DFT results

PET-OMat-S (machine-learned potential) run on BaTaN2 (space group R-3m) (remark: without LO-TO splitting) finished: top optical phonon = 539 cm⁻¹
LDA run on B2NP (space group Pmc21) finished: mean electron mass = 0.37 electron masses
rMS-RPBEl run on Cs2La2SSe3 (space group P3m1), +1.5% equibiaxial strain in (0001), other strain components zero finished: energy relative to the unstrained cell = 3.497 meV/atom, mean in-plane stress, positive in tension = 1.073 GPa
HSE06 run on MgAg2Al2 (space group C2/m), at 3 gigapascals (remark: without LO-TO splitting) finished: top optical phonon = 342 cm⁻¹
r2SCAN+rVV10 run on YScIn2N4 (space group C2/m), +1.2% biaxial strain in the (001) plane finished: volume = 12.9 Å³ per atom
SevenNet-l3i5 (machine-learned potential) run on Li3PS3 (space group R3m) (remark: without LO-TO splitting) finished: top optical phonon = 396 cm⁻¹
r²SCAN run on face-centered cubic aluminium, uniaxial strain ∥ [111]: -3.6% finished: resistivity times mean free path, ρλ (in the basal plane) = 5.173 10⁻¹⁶ Ω m², resistivity times mean free path, ρλ (along c) = 5.827 10⁻¹⁶ Ω m²
r²SCAN run on Ba3SrNb2O9 (space group P-3m1) finished: mean electronic relative permittivity = 4.226, long-wavelength refractive index (mean over directions) = 2.056, birefringence (extraordinary less ordinary index) = -0.082
PBEsol run on ScRhPt2 (space group P4/mmm), -2% uniaxial strain along [100] (remark: without LO-TO splitting) finished: top optical phonon = 247 cm⁻¹
PBEsol run on NaTl-type lithium aluminide, (110)-plane biaxial strain: +1.5% finished: resistivity at 300 K = 33.2 μΩ cm [observed: unstrained LiAl (Fd-3m): resistivity = 27 μΩ cm (295 K)]
r2SCAN+D3(BJ) run on B27 titanium monosilicide, (001)-plane biaxial strain: -0.5% finished: volume = 14.4 Å³ per atom
MACE-MPA-0 (machine-learned potential) run on Cu4Zn2Al (space group I4/mmm) finished: energy of formation = -0.01 eV per atom
MS-B86bl run on ZrPt2SSe5 (space group P3m1), +0.75% uniaxial strain along [0001] finished: density of states within about 0.2 eV of the Fermi level = 0.107 states/eV per atom
TASK run on C54 titanium digermanide finished: density of states within about 0.2 eV of the Fermi level = 0.308 states/eV per atom
MACE-MPA-0 (machine-learned potential) run on Pb4CdSTe4 (space group R-3m), uniaxial strain ∥ [1-100]: +2% finished: volume = 32.5 Å³ per atom
r²SCAN run on AuPbBi (space group F-43m) finished: density = 11.85 g/cm³, mean distance to the nearest neighbour = 3.033 Å, lattice constant a = 7.006 Å, mean distance from the Pb site to its 4 nearest neighbours = 3.033 Å
PBEsol run on Rb4STe (space group R-3m) (remark: doubtful) finished: hole mass (harmonic mean over directions) = 2.347 m_e
PBEsol run on SrPdAg4 (space group P-6m2), (10-10)-plane biaxial strain: -1% finished: lowest optical phonon at the zone centre (negative if imaginary) = 57.49 cm⁻¹
PET-OMAD-S (machine-learned potential) run on Rb3BiSe4 (space group I-43m) (remark: without LO-TO splitting) finished: top optical phonon = 197 cm⁻¹
PBEsol run on Be2CdZnTe4 (space group P3m1) finished: elastic constant C13 = 28.25 GPa, elastic constant C33 = 115.9 GPa, elastic constant C44 = 19.06 GPa, Poisson's ratio (Hill average) = 0.293, longitudinal speed of sound in a polycrystal = 3.868 km/s, transverse speed of sound in a polycrystal = 2.092 km/s
PET-OMAD-S (machine-learned potential) run on ordered HgSe0.5Te0.5 (space group P3m1), uniaxial strain ∥ [1-100]: +0.75% finished: lowest optical phonon at the zone centre (negative if imaginary) = 12.65 cm⁻¹
PET-MAD-S 1.6 (machine-learned potential) run on KHCl2 (space group R-3m) finished: shear modulus (Hill average) = 1.84 GPa, Young's modulus (Hill average) = 5.28 GPa, elastic constant C11 = 16.45 GPa, elastic constant C12 = 9.23 GPa, elastic constant C13 = 11.67 GPa, elastic constant C33 = 27.51 GPa
r²SCAN run on VAu5 (space group P2/m), +1.5% equibiaxial strain in (001), other strain components zero finished: net moment = 0.00 μB per atom
HSE06 run on SrLaAg2Ge2 (space group P-3m1) (remark: doubtful: it relaxed to a cell whose proportions differ from the given one's by over 8%; without LO-TO splitting) finished: top optical phonon = 175 cm⁻¹